DFT results

1. NaNbN2 in #166, (0001) plane strained biaxially by +3%, remaining dimensions unchanged: SCAN calculated band gap 1.24 eV
2. L12 PtAu3 in Pm-3m: r2SCAN volume 16.9 Å³/atom
3. HfZr4CN4 in #44: PBEsol longest distance from Hf to its first shell of neighbours 2.282 Å
4. 4H-silicon carbide, under 5 GPa: Tersoff (force field) (remark: without LO-TO splitting) highest zone-center phonon 1000 cm-1 [experiment: SiC (3-layer polytype, F-43m) at ambient pressure: highest zone-centre phonon = 795 cm⁻¹ (Raman)]
5. ZrSSe, free-standing 2D crystal, at the lattice parameters of SnSSe: PET-OMAD-S (machine-learned potential) lowest optical phonon at the zone centre (negative if imaginary) 110.8 cm⁻¹
6. Mo (molybdenum): EAM (force field) bulk modulus 261 GPa [experiment: bulk modulus = 261 GPa (fiber)]
7. Ni3Fe in #166, (0001) in-plane biaxial strain of -1.5%: PET-OMat-S (machine-learned potential) volume 10.5 Å³/atom [experiment: unstrained Ni3Fe (Pm-3m): volume = 11.14 Å³/atom (diffraction)]
8. Tl2BrCl in #123: PET-MAD-S 1.6 (machine-learned potential) (remark: without LO-TO splitting) highest zone-center phonon 70 cm-1